DFT results

| Formula | Symmetry | System | Theory | Remark | Result | experiment |
|---|---|---|---|---|---|---|
| rutile vanadium dioxide | - | (100) facet, t_film = 9.2 Å | PBE | - | avg. NN distance rNN 1.843 Å; slab thickness between the outermost nuclei 8.848 Å; separation of the closest pair of atoms 1.756 Å | - |
| Al7PAs6 | R3m | - | PBE | - | lattice parameter along the a axis 4.028 Å; cell length c 69.06 Å | - |
| Si3GeSn2 | Imm2, no. 44 | (100) facet, 6.2 Å thick hydrogen-passivated film | PBE | - | conduction band minimum below the vacuum level 3.41 eV | - |
| Mg3O2Se | P-3m1, no. 164 | F-on-O substitution (FO), substituted fraction x = 1/8 | PBEsol | doubtful: it includes the strain energy of another functional's geometry | substitution energy E_sub 1.21 eV | - |
| ordered Sn0.25Si0.125Ge0.625 | Cm, no. 8 | - | PBE | - | cell volume per atom 26.4 Å^3/atom | - |
| ordered Al0.25In0.75N | P-43m, no. 215 | neutral N vacancy (VN), 32-atom supercell | r2SCAN+rVV10 | - | computed largest eigenvalue gap in the neighborhood of the Fermi level 1.712 eV; computed E_gap (HOMO-LUMO) 0.000 eV | - |
| ordered Ge0.875Si0.125 | R3, no. 146 | neutral Si vacancy (VSi), Ge-rich environment, 32 atoms per supercell | PET-MAD-S 1.6 (machine-learned potential) | - | E_f 2.63 eV | - |
| NbReSi4 | C2/m | (100) surface, 15.8 Å film | PBEsol | - | work function φ 5.02 eV | - |
| fcc cobalt | - | neutral Co interstitial (Co_{i}), 27-atom simulation cell, with respect to the elemental phases | MEAM (force field) | - | E_f 4.28 eV | - |
| Ca2In | Pnma | (010) surface, 5.3 Å film | PBEsol | - | work function φ 2.87 eV | - |
| SiPb | P63mc, no. 186 | (11-20) facet, t_film = 6.6 Å | LDA | - | work function φ 5.01 eV | - |
| In4Ga2As5Sb | P3m1, no. 156 | Si-on-As substitution (SiAs) (site 1 of 5), 6.67% Si-doped | PBE+D3(BJ) | doubtful | total spin magnetic moment of the cell 0.004 Bohr magnetons; highest spin moment of any atom 0.000 Bohr magnetons | - |
| CoNiGeSi | Pmc21, no. 26 | - | LDA | - | lattice parameter along the a axis 3.219 Å; lattice constant b 5.742 Å; cell length c 5.192 Å; density 7.555 g cm⁻³; avg. NN distance rNN 2.263 Å; separation of the closest pair of atoms 2.231 Å | - |
| InAlSb2 | P3m1 | (11-20) surface, 6.7 Å film | PET-OMat-S (machine-learned potential) | - | surface formation energy 0.38 J m⁻² | - |
| MgSiSb2 | Pna21, no. 33 | (010) facet, t_film = 9.0 Å | PBE | - | computed smallest direct gap 0.970 eV | - |
| cinnabar mercury telluride | - | (10-10) facet, t_film = 17.8 Å | SevenNet-l3i5+D3(BJ) (machine-learned potential) | - | surface formation energy 0.51 J m⁻² | - |
| C-type lanthana | - | - | AM05 | doubtful: it includes the strain energy of another functional's geometry | heat of formation -3.48 eV per atom | La2O3 (P-3m1): formation enthalpy -1792 kJ/mol (powder, 298.15 K, assessed combustion and solution calorimetry) |
| ordered Ga0.5Al0.5As | P3m1, no. 156 | (11-20) facet, t_film = 4.0 Å | PBE+D4 | doubtful: it includes the strain energy of another functional's geometry | surface formation energy 0.74 J m⁻² | - |
| HfZrTiN3 | Imm2 | neutral Hf vacancy, 30-atom cell, from the pure elements | PBEsol | - | E_f 3.01 eV | - |
| Li2BaSrB6S12 | P1 | - | PET-OMAD-S (machine-learned potential) | - | transverse elastic wave velocity in the polycrystal 1.966 km/s; θD from the mean sound velocity 237.0 K | - |
| tantala | Pmmn, no. 59 | Hf-on-Ta substitution (HfTa), 25% Hf-doped | AM05 | doubtful: the moment doesn't fit the electron count, so bands are partly filled on this k-mesh | total spin magnetic moment of the cell 0.507 Bohr magnetons; highest spin moment of any atom 0.170 Bohr magnetons | - |
| RbKSeBr3Cl3 | R3m | - | r2SCAN+rVV10 | doubtful: it includes the strain energy of another functional's geometry | heat of formation -1.30 eV per atom | - |
| ZrTaS4 | - | neutral Zr vacancy (VZr) in a sheet, 36-atom supercell | PW91 | - | computed E_gap (HOMO-LUMO) 0.000 eV | - |
| Zn3SiSe | P3m1 | sheet, 1 layer | LDA | doubtful | work function φ 4.73 eV | - |